Calculated properties

trigonal LuYLa$_2$O$_6$ in P3m1, trigonal, P3m1 configuration, 40% heteroatomic pairs by PBE -> cell parameter a 3.789 angstrom, lattice parameter c 12.04 angstrom, density ρ 7.076 g/cm^3, average nearest-neighbor distance ⟨d$_{NN}$⟩ 2.306 angstrom
wurtzite MgTe in P63mc, +2% biaxial strain in the (11-20) plane by PBEsol -> cell parameter a 4.608 angstrom, lattice parameter c 7.563 angstrom, density ρ 3.703 g/cm^3, average nearest-neighbor distance ⟨d$_{NN}$⟩ 2.800 angstrom, shortest center-to-vertex distance in the Mg coordination polyhedron 2.800 angstrom, largest Mg–ligand distance in the first coordination shell 2.821 angstrom; vs expt.: unstrained MgTe (P63mc): a = 4.54, c = 7.395 Å; unstrained MgTe (wurtzite, P63mc): density = 3.86 g/cm³ (calculated (X-ray) density)
trigonal Zn$_2$SbI in P3m1, trigonal by LDA -> atomic volume 29.6 Å^3/atom
trigonal PbAg$_2$GeO$_4$ in P$\bar{3}$m1, trigonal, P = 4 GPa by LDA -> atomic volume 14.0 Å^3/atom
monoclinic ordered Ge$_{0.125}$Si$_{0.875}$ in Pm, monoclinic, uniaxial strain ∥ [001]: +1.2% by r²SCAN -> softest optical mode frequency at q = 0 (negative if unstable) 91.22 1/cm
monoclinic W$_2$InCuO$_8$ in P2, monoclinic by PBE -> softest optical mode frequency at q = 0 (negative if unstable) 75.07 1/cm
InSbSeTe$_2$, ultrathin sheet, in the BiSbSeTe$_2$ lattice by HSE06 -> valence band maximum below the vacuum level 5.79 eV
NaMo6Se8 in R-3, +1.2% biaxial strain in the (0001) plane by PBEsol -> out-of-plane strain ε$_⊥$ for the (0001) orientation -0.565 %
trigonal SiNb$_2$N$_3$ in P$\bar{3}$m1, trigonal, -3.6% (0001) biaxial strain by PBEsol+SOC -> DOS within ~0.4 eV of E$_F$ 0.291 states/eV per atom
tetragonal NiFeBa$_2$O$_6$ in P4/mmm, tetragonal by SCAN -> net magnetization 0.52 μB/atom
trigonal Mo$_5$NbN$_6$ in P$\bar{3}$m1, trigonal by PET-OMat-S (machine-learned potential) -> compression modulus 335 GPa
orthorhombic NiCo$_4$Rh$_2$ in Imm2, orthorhombic by optB86b-vdW -> net magnetization 1.11 μB/atom
tetragonal GaPb$_2$SbO$_6$ in P4/mmm, tetragonal by PBE -> isotropic shear modulus μ (Hill approximation) 72.30 GPa, Hill Young's modulus E$_H$ 185.9 GPa, second-order elastic constant C$_{11}$ 266.6 GPa, second-order elastic constant C$_{12}$ 93.96 GPa, second-order elastic constant C$_{13}$ 92.65 GPa
GeBi$_2$Te$_4$, ultrathin sheet by WC (remark: doubtful) -> E$_{vac}$ − E$_{CBM}$ 4.37 eV
rhombohedral WSeTe in R3m, rhombohedral by SevenNet-0+D3(BJ) (machine-learned potential) -> atomic volume 22.5 Å^3/atom
trigonal ZnGeN$_2$ in P3m1, trigonal, +1.5% (0001) biaxial strain by PBEsol -> cell parameter a 3.220 angstrom, lattice parameter c 5.251 angstrom, density ρ 5.848 g/cm^3, average nearest-neighbor distance ⟨d$_{NN}$⟩ 1.885 angstrom, largest N–ligand distance in the first coordination shell 2.079 angstrom, out-of-plane strain ε$_⊥$ for the (0001) orientation -0.720 %
CaF2-type CoSi$_2$ by r²SCAN (remark: without LO-TO splitting) -> highest optical phonon frequency at Γ 348 1/cm
orthorhombic ordered Sn$_{0.5}$Ge$_{0.25}$Si$_{0.25}$O$_2$ in Pmmm, orthorhombic, [010]–[100] shear strain: +4.5% by PBE0 -> computed band gap E$_g$ 3.68 eV
orthorhombic Ta$_2$O$_5$ in Pmmn, orthorhombic, uniaxial strain ∥ [010]: -1.5% by PBE -> atomic volume 14.1 Å^3/atom; vs expt.: unstrained Ta2O5 (Pmmm): volume = 12.73 Å³/atom (diffraction)
monoclinic HfSiGeO$_6$ in P2, monoclinic by LDA -> density ρ 3.913 g/cm^3, average nearest-neighbor distance ⟨d$_{NN}$⟩ 1.685 angstrom, cell parameter a 5.292 angstrom, length of lattice vector b 6.069 angstrom, lattice parameter c 5.578 angstrom, conventional unit-cell parameter β 117.3 °
ZnO by PET-OMat-S (machine-learned potential) -> isotropic shear modulus μ (Hill approximation) 43.59 GPa, Hill Young's modulus E$_H$ 117.0 GPa, second-order elastic constant C$_{11}$ 180.7 GPa, second-order elastic constant C$_{12}$ 96.85 GPa, second-order elastic constant C$_{13}$ 89.93 GPa, second-order elastic constant C$_{33}$ 198.6 GPa; vs expt.: shear modulus = 45.55 GPa (wurtzite, single crystal, 293 K, Hill average from single-crystal constants, ultrasonic pulse), Young's modulus = 122 GPa (hexagonal, polycrystal, 293 K), C11 = 209.7 GPa (single crystal), C12 = 117.7 GPa (wurtzite, 298 K), C13 = 105.1 GPa (single crystal), C33 = 209.5 GPa (wurtzite, 298 K)
monoclinic ordered Sn$_{0.5}$Ge$_{0.5}$S$_{0.25}$Se$_{1.75}$ in Cm, monoclinic, ε = +3% along [001], all other strain components zero by revPBE+D3(BJ) (remark: doubtful: the gap is so narrow that the bands may be crossed or inverted) -> computed minimum vertical band gap 0.200 eV
orthorhombic NiCo$_2$Si$_6$ in Fmmm, orthorhombic by PBE+D2 -> DOS within ~0.4 eV of E$_F$ 0.278 states/eV per atom
rhombohedral Pb$_2$Pd$_2$TaSc in R3m, rhombohedral by PET-OMat-S (machine-learned potential) -> isotropic shear modulus μ (Hill approximation) 38.23 GPa, Hill Young's modulus E$_H$ 102.4 GPa, second-order elastic constant C$_{11}$ 162.9 GPa, second-order elastic constant C$_{12}$ 81.58 GPa, second-order elastic constant C$_{13}$ 75.20 GPa, second-order elastic constant C$_{33}$ 168.7 GPa
NbTaW2 in P4/mmm by PBEsol -> compression modulus 259 GPa
tetragonal HfGeO$_4$ in P$\bar{4}$m2, tetragonal by PBEsol -> electron effective mass 0.25 m_e
monoclinic ordered ZnIn$_{0.5}$Al$_{1.5}$O$_4$ in Cm, monoclinic, uniaxial strain ∥ [100]: -1% by HSE06@PBE -> computed minimum vertical band gap 3.999 eV
Mg2HfGeO6 in R3, +2.25% biaxial strain in the (0001) plane, other dimensions held by PBE -> average in-plane stress (tensile positive) 8.734 GPa
tetragonal ZrCoP$_2$ in P4/nmm, tetragonal, ε = +3% along [001], all other strain components zero by PBE -> average nearest-neighbor distance ⟨d$_{NN}$⟩ 2.456 angstrom, shortest center-to-vertex distance in the P coordination polyhedron 2.252 angstrom, largest P–ligand distance in the first coordination shell 2.783 angstrom
rhombohedral ordered InSe$_{0.75}$S$_{0.25}$ in R3m, rhombohedral, P = 1 GPa by PBE+D3(BJ) (remark: doubtful: the gap is so narrow that the bands may be inverted) -> m$_h$* (harmonic average over directions) 0.086 m_e
cubic FeTl$_2$KF$_6$ in Fm$\bar{3}$m, cubic by PBE+U -> atomic volume 18.4 Å^3/atom
trigonal WNbSSe$_3$ in P3m1, trigonal, +0.5% (0001) biaxial strain by PBE+D3(BJ) -> DOS within ~0.2 eV of E$_F$ 0.453 states/eV per atom